First-principles data

In experiments on RhAl (Pm-3m), the formation enthalpy is -212.7 kJ/mol, or -1.102 eV/atom (powder, direct synthesis calorimetry). With DFT (LDA), we obtain for B2 RhAl (Pm-3m) a ΔEf of -1.1 eV atom⁻¹. Calculations on GeSi3 (Pmn21) (+1.5% biaxial strain in the (001) plane, other dimensions held) with Tersoff (force field) yield a lowest zone-centre optic mode frequency (negative when imaginary) of 134.4 cm⁻¹. With DFT-PBEsol, we obtain for Pb2ZrTiO6 (I4mm) (-2.4% biaxial strain in the (001) plane) an a-axis lattice constant of 5.533 Å, a cell parameter along the c axis of 8.729 Å, a ρ_calc of 8.071 g/cm³, an avg. NN distance rNN of 2.024 Å, a shortest Ti–neighbor distance in the first coordination shell of 1.804 Å and a longest Ti–neighbour distance in the first coordination sphere of 2.409 Å. Calculations on zinc-blende Si0.5Ge0.5 with GFN1-xTB (tight binding) yield a longitudinal sound velocity vl (polycrystalline) of 5.971 km s⁻¹, a polycrystalline shear wave velocity of 3.299 km s⁻¹ and a Debye temperature ΘD from the average sound velocity of 384.0 K. Calculations on tetragonal Cu3Li (I4/mmm) with AM05 yield an average DOS within approximately ±0.2 eV of the Fermi level of 0.284 states/eV per atom and an average band velocity magnitude at EF of 9.173 10⁵ m/s. With PET-MAD-S 1.6 (machine-learned potential), we obtain for monoclinic Al6As3P2Sb (Cm) (under uniaxial strain of +0.8% in the [001] direction) a lowest zone-centre optic mode frequency (negative when imaginary) of 79.68 cm⁻¹. Experiment gives GeSe (Pnma) a volume of 22.91 Å³/atom (diffraction). With rev-vdW-DF2, we obtain for rock-salt GeSe a mean atomic volume of 22 Å³/atom. Calculations on Ga2AlAs3 (P3m1) (-1% uniaxial strain along [11-20]) with DFT-PBEsol yield an energy difference ΔE with respect to the unstrained lattice of 0.801 meV atom⁻¹ and a σ (uniaxial, tension positive) of -1.111 GPa. Calculations on rhombohedral Bi2GeSnTe5 (R3m) with DFT-HSE06 (remark: doubtful: the gap is so narrow that the bands may be crossed or inverted) yield a calculated minimum vertical band gap of 0.173 eV. With PET-OMat-S (machine-learned potential), we obtain for a sheet of MoS2 (+1.2% biaxial strain in its plane) (remark: without LO-TO splitting) a top zone-centre optical mode of 455 cm⁻¹. With rev-vdW-DF2, we obtain for orthorhombic ordered GeS0.5Se0.5 (Pmn2_1) a hole eff. mass (directional harmonic avg.) of 0.320 m₀. With GFN1-xTB (tight binding), we obtain for Ga3Al2PAs4 (R3m) a C44 of 27.22 GPa. Experimentally, Co2FeAl (alloy, Pm-3m) has a formation enthalpy of -90 kJ/mol (298 K, high-temperature direct synthesis calorimetry). Calculations on Co2FeAl (Fm-3m) with PET-OMat-S (machine-learned potential) yield a ΔEf of -0.4 eV atom⁻¹. Calculations on monoclinic AgAsBr4 (P2/m) (1 GPa) with DFT (LDA) yield an a-axis lattice constant of 6.097 Å, a lattice constant b of 3.824 Å, a cell parameter along the c axis of 6.566 Å, a ρ_calc of 5.455 g/cm³, an avg. NN distance rNN of 2.633 Å and a mean bond length between the As site and its 6 nearest neighbours of 2.639 Å. Calculations on cubic CaCoO3 with LAK (remark: doubtful) yield a magnetic moment per atom of 0.5 μ_B/atom. With DFT-r2SCAN, we obtain for orthorhombic As2MnO10V2 (Fdd2) a max. atomic spin moment ms of 4.630 Bohr magnetons. With DFT (LDA), we obtain for γ′-AlCu3 a mean atomic volume of 12 Å³/atom. With LDA+U, we obtain for hexagonal Se2Te2VW (P-6m2) (ferromagnetic) a mean atomic volume of 22 Å³/atom. Calculations on monoclinic ordered Sn0.5Ge0.5F4 (C2/m) with PBE+D3(BJ) yield a ΔEf of -2.3 eV atom⁻¹. Measurements on BN (phase not stated) find a band gap of 6.0 eV. Calculations on rock-salt BN with DFT-HSE06 yield a calculated E_gap of 2.1 eV. With DFT-PBE, we obtain for monoclinic As2Ga3InSb2 (Pm) (biaxial ε∥ = -2%, (001) plane) an energy difference ΔE with respect to the unstrained lattice of 7.710 meV atom⁻¹ and a mean in-plane stress (negative in compression) of -2.151 GPa. Calculations on Ta2C (Fd-3m) with DFT-PBE (remark: doubtful: the average over energy may be far from the value at the Fermi level itself, and can even change the other way) yield an average DOS within approximately ±0.4 eV of the Fermi level of 0.672 states/eV per atom. With DFT-PBE, we obtain for calcite-type VBO3 (R-3c) (-0.5% biaxial strain in the (0001) plane) a lattice strain Δd/d0 of the (0001) planes of 0.528 %. Calculations on trigonal MoTe2V (P-3m1) (using the VMoSe2 cell parameters) with DFT-PBE (remark: doubtful) yield an average DOS within approximately ±0.2 eV of the Fermi level of 0.663 states/eV per atom and an average band velocity magnitude at EF of 4.342 10⁵ m/s.